Calculated properties

compound  space group  system  experiment  functional  remark  result
orthorhombic ordered In0.5Al0.5N  No. 33  -  -  r2SCANh  without LO-TO splitting  highest optical phonon frequency at Γ 746 cm^-1
Ba3Sn4Bi  I4/mcm  -  -  r2SCAN+rVV10, with independent particles  -  film k at 193 nm 1.81; film n at 193 nm 0.89; thickness for OD 3 at 193 nm 63 nm
Ge3Sb4O12  I-43d  -  -  HSE06 hybrid DFT  -  calculated E_g 4.8 eV
CaGeO3 wollastonite  P-1  -  -  Boltzmann equation in r2SCAN  -  off-diagonal fraction κ_OD/κ_L at 300 K (BTE, r2SCAN) 21.44 %; lattice thermal conductivity anisotropy ratio κ_max/κ_min at 300 K (BTE, r2SCAN) 1.37; lowest directional κ_L at 300 K (r2SCAN, phonon BTE) 2.25 W/m·K; average relative linewidth ⟨Γ/ω⟩ at 300 K from the r2SCAN phonon Boltzmann equation 3.94 %; average lattice thermal conductivity at 300 K (r2SCAN) 2.7 W/m·K
tetragonal TiSc4N5  No. 87  -  -  r2SCAN meta-GGA  -  spectral width of the transparent region above the lowest plasmon frequency 0.55 eV; spectral width of the hyperbolic region 0.00 eV; C*_ab 10; L* 55.4; a* (+ red, − green) -9; b* component in CIE L*a*b* color space -6
monoclinic Nb2Zr6O17  No. 5  -  -  r2SCANh  without LO-TO splitting  highest optical phonon frequency at Γ 784 cm^-1
Zr3WN6  Iba2  wavelength: 430, thickness: 500, diameter: 20, bias: 1.2, gap: HSE06, bands: semilocal  -  HSE06, with r2SCAN's spin-orbit correction  -  calculated photodiode band gap 2.39 eV
orthorhombic tin monosulfide (SnS)  No. 62  anion: S  -  HSE06+D3  -  reaction energy for hydrolysis to H2S 0.42 eV per H₂O
orthorhombic CuNbGe  No. 62  -  -  the RPA on formation and cohesion (on r2SCAN's orbitals)  -  ΔE_f^RPA -0.35 eV/atom; E_coh (RPA) 5.04 eV/atom
LiSc3O4  Pm-3m  -  -  r2SCAN meta-GGA  -  spectral width of the transparent region above the lowest plasmon frequency 3.21 eV; spectral width of the hyperbolic region 0.00 eV; C*_ab 12; L* 87; a* (+ red, − green) -10; b* component in CIE L*a*b* color space 7
orthorhombic PtSrGe2  No. 63  -  -  r2SCAN meta-GGA  -  incompressibility 73 GPa
cubic PtTi2  No. 227  -  -  r2SCAN, at 300 K with vibrations  -  phonon-corrected volume V at 300 K from the r2SCAN meta-GGA 16.95 Å3/atom
trigonal CrLaTeO6  No. 163  -  -  r2SCAN+U  -  total magnetic moment per atom 0.0 Bohr magnetons per atom
cubic Ru3Co  No. 221  -  -  r2SCAN meta-GGA  -  formation energy per atom 0.2 eV/atom
triclinic ordered Zr0.75Ti0.25O2  No. 1  -  -  r2SCANh, of the electrons alone, at long wavelengths  -  linear birefringence 0.091; refractive index 2.206
hexagonal Ti3Mg2O8  No. 186  -  -  r2SCAN meta-GGA  -  atomic volume 11 Å3/atom
ilmenite-type CuVO3  R-3  temperature: 900, bands: hse06, carriers: holes, doping: 19  -  strained cells' levels (r2SCAN, without spin-orbit coupling)  -  hole deformation potential 1.9 eV
Sc5Pd4Si6  Immm  (012) surface  -  r2SCAN+rVV10  -  γ_surf 1.8 J/m2
211 MAX phase vanadium aluminum carbide  -  -  formation enthalpy -188.3 kJ/mol (298 K, from measured equilibrium temperature)  r2SCAN meta-GGA  -  formation energy per atom -0.6 eV/atom
tetragonal ZnAg2GeTe4  No. 82  temperature: 600, bands: hse06, doping: 20  -  Boltzmann transport at a constant relaxation time (r2SCAN's bands fitted to HSE06's, with spin-orbit coupling)  -  CRTA Seebeck coefficient α at an n-type carrier density of 10²⁰ cm⁻³ and 600 K -136 uV/K; conductivity effective mass at an electron concentration of 10²⁰ cm⁻³ and 600 K 0.38 m_e; complexity factor N_v*K* at an electron doping level of 10²⁰ cm⁻³ and T = 600 K 1.8; peak thermoelectric power factor (PF) for electrons at 600 K with a constant relaxation time of 10 fs 13.7 μW/(cm K²); peak thermoelectric power factor (PF) for electrons along the most favorable axis at 600 K with a constant relaxation time of 10 fs 17.5 μW/(cm K²); n-type PF_best/PF_worst at 600 K and the optimal doping for the best axis 3.8
tetragonal Cu2YSb2  No. 129  -  -  r2SCAN+rVV10  -  total magnetic moment per atom 0.0 Bohr magnetons per atom
orthorhombic InY3O6  No. 58  -  -  r2SCAN meta-GGA  -  formation energy per atom -3.3 eV/atom
defect chalcopyrite Al2HgS4  -  -  -  r2SCAN meta-GGA  -  total magnetic moment per atom 0.0 Bohr magnetons per atom
(102) tetragonal InCd2LiTe4 surface  No. 121  -  -  r2SCAN+rVV10  -  IP 5.6 eV